Q: What does GGA-PBEsol give for MnFeGa (space group I4mm)?
A: The computed band gap is 0.00 eV.

Q: What does DD-PBE0 give for monoclinic SnBa4SiO8 (space group Pm)?
A: The computed band gap is 6.14 eV.

Q: What does r²SCAN give for tetragonal NiW2Ta3 (space group P4/mmm)?
A: The softest optical mode frequency at q = 0 (negative if unstable) is 68.82 cm⁻¹.

Task: estimate the r2SCAN+rVV10 result for Ge2PtSe2S4 (space group Cm).
Answer: hole eff. mass (directional harmonic avg.) 0.542 m_0, max. Γ phonon freq. (computed cell) 352.6 cm⁻¹ and formation energy referenced to the C2/m phases of Ge2PtS6 and Ge2PtSe6 12.56 meV atom⁻¹

Q: What does r²SCAN give for trigonal AlGaNP (space group P3m1) (at a pressure of 4.5 GPa)?
A: The softest optical mode frequency at q = 0 (negative if unstable) is 123.1 cm⁻¹.

Q: What does DFT-LDA give for Sr3Zn2P4 (space group C2/m) (on the lattice of Ba3Zn2P4)?
A: The computed band gap is 0.00 eV.

Q: What does r²SCAN give for LiBa4CuC2O10 (space group I-42m) (-0.75% uniaxial strain along [100])?
A: The average volume per atom is 14.0 Å³/atom.

Q: What does r²SCAN give for tetragonal AlMg2NaS4 (space group I-42m) (ε_biax = +1.2% in the (100) plane)?
A: The average volume per atom is 22.9 Å³/atom.

Task: estimate the MACE-MPA-0 (machine-learned potential) result for tetragonal Zn2PdLaSi (space group I4mm).
Answer: average volume per atom 19.2 Å³/atom

Q: What does PET-OMat-S (machine-learned potential) give for BaSrCaFeO5 (space group Imm2) (at 4 GPa)?
A: The softest optical mode frequency at q = 0 (negative if unstable) is 84.88 cm⁻¹.

Q: What does MS1 give for Sc2CSb (space group P63/mmc)?
A: The formation energy from the elements is -0.81 eV/atom.

Task: estimate the GGA-PBEsol result for tetragonal Al2AuNb (space group P4/mmm) (ε_biax = +2% in the (100) plane) (remark: without LO-TO splitting).
Answer: highest phonon wavenumber at q = 0 (without LO–TO splitting) 326 cm⁻¹

Task: estimate the r2SCAN+SOC result for Sr2RuAlO6 (space group Fm-3m) (remark: not the ground state).
Answer: largest local magnetic moment (spin contribution) 1.957 μB and largest magnitude of the atomic orbital moment μL 0.026 μB

Q: What does r²SCAN give for rhombohedral mercuric hexafluorosilicate (space group R-3) (cell parameters taken from HgGeF6)?
A: The εs is 6.7.

Q: What does r²SCAN give for cubic OsBa2H6 (space group Fm-3m)?
A: The softest optical mode frequency at q = 0 (negative if unstable) is 100.2 cm⁻¹.

Task: estimate the HSEsol result for rhombohedral RaLi4Sb2 (space group R-3m).
Answer: elastic modulus C13 9.72 GPa, elastic modulus C33 72.13 GPa, elastic modulus C44 18.39 GPa, polycrystalline Poisson's ratio ν (Hill average) 0.190, polycrystalline longitudinal elastic wave velocity vl 3.670 km/s and transverse sound velocity vt of the polycrystalline aggregate 2.271 km/s

Task: estimate the CAM-B3LYP result for rhombohedral Ni2LiIO6 (space group R3).
Answer: computed band gap 6.90 eV

Q: What does HSEsol give for trigonal Mo2NbTaC2 (space group P3m1)?
A: The near-Fermi-level density of states (DOS, window half-width ≈ 0.2 eV) is 0.316 states/eV per atom.

Q: What does r²SCAN give for rhombohedral ScInO2 (space group R-3m) (remark: without LO-TO splitting)?
A: The highest phonon wavenumber at q = 0 (without LO–TO splitting) is 607 cm⁻¹.

Q: What does HSE give for cubic AgCuZr6 (space group Pm-3)?
A: The computed band gap is 0.00 eV.

Task: estimate the GGA-PBEsol result for Na5HBr3F (space group Cm) (remark: doubtful).
Answer: hole eff. mass (directional harmonic avg.) 3.791 m_0

Task: estimate the EAM (force field) result for TiCuAl (space group Imma).
Answer: modulus of rigidity (Hill average) 29.92 GPa, E_Hill 80.91 GPa, polycrystalline Poisson's ratio ν (Hill average) 0.352, polycrystalline longitudinal elastic wave velocity vl 5.098 km/s, transverse sound velocity vt of the polycrystalline aggregate 2.437 km/s and θD^el 329.4 K

Q: What does MACE-MPA-0 (machine-learned potential) give for orthorhombic magnesium orthovanadate (space group Cmce) ((100) in-plane biaxial strain of +1.5%, no out-of-plane cell relaxation)?
A: The strain energy is 4.458 meV atom⁻¹ and the mean in-plane stress σ∥ (positive = tensile) is 4.026 GPa.

Q: What does LAK give for tetragonal Nb2ZrN (space group P4/nmm)?
A: The near-Fermi-level density of states (DOS, window half-width ≈ 0.2 eV) is 0.670 states/eV per atom.

Q: What does PET-OMat-S (machine-learned potential) give for orthorhombic Zr2Mo3HfC2N4 (space group Amm2) (remark: doubtful: the cell and its end members may not have kept one structure)?
A: The formation energy referenced to the I4/mmm phases of Hf2ZrCN2 and Mo2ZrCN2 is -18.00 meV atom⁻¹.

Q: What does r²SCAN give for MgMoN2 (space group P63/mmc) (+2% uniaxial strain along [0001], other dimensions held)?
A: The softest optical mode frequency at q = 0 (negative if unstable) is 115.8 cm⁻¹, the one-third of the trace of the high-frequency dielectric tensor is 11.07 and the directionally averaged long-wavelength refractive index is 3.327.

Task: estimate the PET-OMat-S (machine-learned potential) result for trigonal PtBaTeO6 (space group P312) (remark: without LO-TO splitting).
Answer: highest phonon wavenumber at q = 0 (without LO–TO splitting) 630 cm⁻¹

Q: What does GW (G₀W₀@r2SCAN) give for cubic TaInSr2O6 (space group Fm-3m) (cell parameters taken from Sr2FeTaO6)?
A: The computed Eg^dir is 6.691 eV.
Measurements on unstrained TaInSr2O6 (P21/c) find a band gap of 3.84 eV (powder, diffuse reflectance).

Task: estimate the DFT-LDA result for hexagonal CuBiO2 (space group P63/mmc).
Answer: computed Eg^dir 1.310 eV

Task: estimate the r2SCAN+rVV10 result for Hf4S5Se3 (space group Pm).
Answer: formation energy from the elements -1.75 eV/atom

Task: estimate the GGA-PBEsol result for V2CO (space group R3m).
Answer: bulk modulus B0 236 GPa

Task: estimate the SevenNet-l3i5 (machine-learned potential) result for rhombohedral In3B2As5 (space group R3m).
Answer: average volume per atom 22.8 Å³/atom